Simulation summary

Within GAM, AuCuBa2O4 in P4/mmm, #123 is found to have a volume of 18.3 Å³/atom. Within r2SCAN, AuSn in P4/mmm is found to have a volume of 21.8 Å³/atom. In the lab, AuSn (P63/mmc) shows a volume of 22.35 Å³/atom (diffraction). Within PBEsol, MgPb2Sn2S5 in R3m is found to have a volume of 23.3 Å³/atom. PtNiS4 in P-1 was studied in HSE06+D3(BJ), where its volume equals 15.8 Å³/atom. Cu3Pt6WMo2 in Cmmm, #65 was studied in PBEsol, where its volume equals 14.1 Å³/atom. Within PET-OMat-S (machine-learned potential), CdMgTe2 in R3m, #160 is found to have a volume of 35.5 Å³/atom. Within BLYP, Ti3ZrGe2 in Fmm2, #42 is found to have a volume of 18.1 Å³/atom. Ni2SrF6 in C2/m, #12 was studied in CHGNet 0.3.0+D3(BJ) (machine-learned potential), where its volume equals 14.1 Å³/atom.